Computed values

Within DFT (r2SCAN), HfNF [Fmmm] is found to have a formation energy of -2.84 eV/atom. Within DFT-PBEsol, the AlGaP2/Si heterojunction with anion–Si interface bonds and +0% strain in the Si is found to have a size of the barrier's strain of 0.367 %. Cu3YP2 [P-3m1] was studied in DFT (r2SCAN), where its net magnetic moment equals 0.00 μB/atom. GaYBr [P-3m1] was studied in r2SCAN+rVV10, where its volume equals 25.7 Å³/atom. Li2CsF3 [Cmc21] was studied in DFT (r2SCAN), where its density equals 3.94 g/cm³, its energy above competing phases equals 30 meV/atom and its cohesive energy equals 4.12 eV/atom. Within DFT (r2SCAN), MgCs3H5 [I4/mcm] is found to have a volume of 24.6 Å³/atom. As measured, it has a volume of 24.90 Å³/atom (diffraction). Within r2SCAN+rVV10, K3Ir4Sn4 [I-43m] is found to have a volume of 24.2 Å³/atom. Within DFT (r2SCAN), Al2Be3Fe [R-3m] is found to have a density of 3.67 g/cm³, an energy above competing phases of -14 meV/atom, a cohesive energy of 4.07 eV/atom and a states at Fermi level of 0.27 per eV per atom. Within DFT (r2SCAN), AcOBr [P4/nmm] is found to have an electronic permittivity by r2SCAN of 4.12. NiPrGe [P4/nmm] was studied in DFT-PBEsol, where its density equals 7.69 g/cm³ and its states at Fermi level equals 0.99 per eV per atom. The neutral V(Ti) defect in L12 Pt3Ti [Pm-3m] was studied in DFT (r2SCAN), where its change of the net moment by a vacancy equals 0.00 μB. Within hybrid DFT (HSE06), aluminum telluride [Cc] is found to have a calculated band gap of 2.09 eV. Experiment gives Al2Te3 (phase not stated) a band gap of 2.5 eV. Al in a dilute Cu–Al alloy at 600 °C and −0.9 GPa was studied in DFT-PBEsol (remark: positive pressure is hydrostatic tension), where its exchange barrier equals 0.618 eV and its solute's relaxation volume equals 2.55 Å³. La2Pt2InSnGe2 [Pmmn] was studied in DFT (r2SCAN), where its density equals 9.46 g/cm³, its energy above competing phases equals 13 meV/atom, its cohesive energy equals 5.05 eV/atom and its states at Fermi level equals 0.44 per eV per atom. The (110) surface of LaAu [Cmcm] was studied in DFT (r2SCAN), where its surface energy equals 0.97 J/m2. Ni2SrBaO6 [P-6m2] was studied in r2SCAN+U, where its calculated band gap equals 1.86 eV.